Bi$_{2}$O$_{10}$S$_{3}$ [C2/c]; GW (G0W0@r2SCAN); calculated energy band gap 5.96 eV
Cu$_{4}$Mo$_{5}$O$_{17}$ (copper molybdenum oxide) [P$\bar{1}$]; HSE06; calculated energy band gap 1.67 eV
perovskite BaO$_{3}$Sn; HSE06; calculated energy band gap 2.51 eV [measured: band gap 2.95 eV (cubic perovskite, single crystal, optical transmission)]
high-temperature hexagonal Al$_{2}$BaO$_{4}$; DD-RSH-CAM with spin-orbit coupling; calculated energy band gap 7.81 eV [measured: Al2BaO4 (P63): band gap 5.8 eV (approximate)]